* HgCs2Cl4 (space group Pnma, no. 62): optB88-vdW C33 16.3 GPa, C44 1.1 GPa, C66 1.6 GPa
* ZrRb2F6 (space group P-3m1, no. 164): r²SCAN lattice parameter a 6.127 Å, unit cell dimension c 4.768 Å; vs expt.: a = 6.16, c = 4.82 Å (diffraction)
* L21 SnMnCo2: PBE0 lattice parameter a 6.154 Å; vs expt.: a = 5.985 Å (D0_3)
* hcp Tl: RPBE volume 33.7 Å^3/atom; vs expt.: volume 28.57 Å³/atom (297 K, diffraction)
* chalcostibite CuSbS2 (space group Pnma, no. 62): r²SCAN+D4 (remark: without LO-TO splitting) top zone-centre optical mode 347 cm⁻¹; vs expt.: CuSbS2 (chalcostibite, Pnma): highest zone-centre phonon 335 cm⁻¹ (film, Raman)
* orthorhombic BeSiN2: MS2 lattice parameter a 4.961 Å, lattice constant b 5.729 Å, unit cell dimension c 4.667 Å; vs expt.: a = 4.977, b = 5.747, c = 4.674 Å (diffraction, on the paper's own axes)
* Na3Li(SO4)2·6H2O (space group R3c): HSE06+D3 volume 9.3 Å^3/atom
* orthorhombic PdGe: PBE0 enthalpy of formation -0.55 eV per atom
* Ba4NaSb3O12 (space group Im-3m, no. 229): revPBE (remark: of the electrons alone, at long wavelengths) refr. index 2.10, optical birefringence 0.000
* KI (space group Fm-3m), on the r2SCAN+rVV10 structure: G₀W₀@PBE computed minimum direct energy gap 6.25 eV; vs expt.: band gap 6.07 eV (NaCl structure)
* CoBr2 (space group P-3m1): PBEsol enthalpy of formation -0.26 eV per atom; vs expt.: formation enthalpy -215.7 kJ/mol (hexagonal, 298 K)
* BIBO (BiB3O6): LAK enthalpy of formation -2.28 eV per atom
* Ba2NiWO6 (space group Fm-3m): vdW-DF3-opt2 sound velocity, longitudinal 5.54 km/s, shear sound velocity 3.07 km/s, characteristic Debye temperature Θ 431 K
* In2Na2GeS6 (space group Cc, no. 9): HSEsol lattice parameter a 12.041 Å, lattice constant b 7.895 Å, unit cell dimension c 12.280 Å, β 108.60 deg; vs expt.: a = 12.165, b = 7.821, c = 12.236 Å (single crystal, 293 K, single-crystal X-ray diffraction, on the paper's own axes)
* spinel Fe2MnO4 (space group Fd-3m, no. 227): vdW-DF3-opt2 spin contribution to the Mn magnetic moment 2.93 μ_B, spin contribution to the Fe magnetic moment 3.54 μ_B; vs expt.: ordered moment 4.6 μB (spinel, for Mn, 4.2 K, tetrahedral A site, neutron diffraction), ordered moment 3.78 μB (spinel, for Fe, 300 K, octahedral B-site average, about 90% Fe, rest Mn, neutron diffraction)
* CuFeS2 (space group I-42d): BLYP volume 19.1 Å^3/atom; vs expt.: volume 18.22 Å³/atom (diffraction)
* Sn2K2S5 (space group C2/c, no. 15): MS2 enthalpy of formation -0.86 eV per atom
* antifluorite Na2Te, lattice parameters and atomic positions from r2SCAN+rVV10: mTASK computed band-gap energy 5.52 eV
* delafossite PdCoO2 (space group R-3m, no. 166): PBEsol volume 10.1 Å^3/atom
* Os2KO6 (space group Fd-3m, no. 227): PBE+D3 magnetization M 0.00 μB/atom
* ZnS2 (space group Pa-3, no. 205): HSE06+D3 volume 16.9 Å^3/atom
* WTe2 (space group Pmn21, no. 31): PBE+D3 lattice parameter a 3.484 Å, lattice constant b 6.268 Å, unit cell dimension c 13.612 Å; vs expt.: a = 6.282, b = 3.496 Å (orthorhombic Td, (literature setting, quoted experimental lattice constant, on the paper's own axes)
* B20 CoSi: optB88-vdW lattice parameter a 4.441 Å; vs expt.: a = 4.447 Å (FeSi type (B20), X-ray diffraction)
* MoCdTeO6 (space group P-421m, no. 113): HSEsol computed band-gap energy 4.39 eV; vs expt.: band gap 3.59 eV (tetragonal)